Simulation summary

crystal	symmetry	case	method	remark	result	experiment
ZrO2	Ccce	N substituting for O, under -3.6% of biaxial strain in the (110) plane, 25% N	PBE0	-	calculated largest energy gap near the Fermi level 3.532 eV; calculated E_LUMO − E_HOMO 0.000 eV	ZrO2 (phase not stated): band gap = 5.8 eV (gate oxide)
Ir (iridium)	-	(001) face, film thickness 9.6 Å	GGA-PBEsol	-	average distance from each atom to its closest neighbor 2.648 Å; geometric slab thickness excluding atomic radii 7.493 Å; shortest interatomic contact 2.633 Å	-
rutile-type nickel fluoride	-	neutral V_F defect, supercell of 24 atoms	r²SCAN	doubtful: the moment doesn't fit the electron count, so bands are partly filled on this k-mesh	net μ_spin per cell 0.883 μ_B; max. atomic spin moment ms 1.749 μ_B	-
WMoN2	P3m1	-	GGA-PBE	-	average DOS within approximately ±0.2 eV of the Fermi level 0.638 states/eV per atom; mean magnitude of the group velocity on the Fermi surface 3.767 10⁵ m/s	-
Zr2Hf2N3	#160	-	PET-MAD-S 1.6 (machine-learned potential)	without LO-TO splitting	highest Γ-point phonon frequency 549 cm^-1	-
Hf3Ru3BiAs2	P3	neutral Hf vacancy, 27-atom cell, from the pure elements	GGA-PBE	doubtful: it includes the strain energy of another functional's geometry	defect formation energy 0.36 eV	-
β-silicon nitride	#176	neutral V_Si defect, 28-atom cell, Si-rich growth conditions	MACE-MPA-0 (machine-learned potential)	-	defect formation energy 11.61 eV	-
Y2TeSe	R-3m	neutral Te vacancy, 28-atom cell	TPSS	-	average DOS within approximately ±0.4 eV of the Fermi level 0.471 states/eV per atom	-
BN	P-6m2	sheet, 3 layers	GGA-PBE	-	VBM depth below vacuum 5.77 eV	-
MgO (magnesium oxide)	-	(001) face, film thickness 17.0 Å	PBEsol+D3(BJ)	-	electron affinity χ 1.63 eV	MgO (Fm-3m): electron affinity = 1 eV
Zn3Cd2S3Te2	#160	In_Cd defect (next to 1 S and 3 Te), with 25% indium	r²SCAN	-	calculated E_LUMO − E_HOMO 0.000 eV	-
Mg3Zn5O8	Cm	neutral Mg-on-Zn antisite (site 2 of 4), 32-atom cell, from the pure elements	GGA-PBE	-	defect formation energy -2.40 eV	-
Ni5Pd(100) surface	#12	film thickness 11.3 Å	GGA-PBEsol	-	calculated energy band gap 0.00 eV	-
CrNbN	#129	-	WC	-	average DOS within approximately ±0.4 eV of the Fermi level 0.372 states/eV per atom	-
rock salt lead telluride	-	-	PET-OMat-S (machine-learned potential)	-	cell volume per atom 35.5 Å^3/atom	volume = 33.36 Å³/atom (120 K, diffraction)
CaH2 (calcium hydride)	#225	(110) face, film thickness 5.7 Å	HSE	-	calculated minimum direct band gap 2.501 eV	-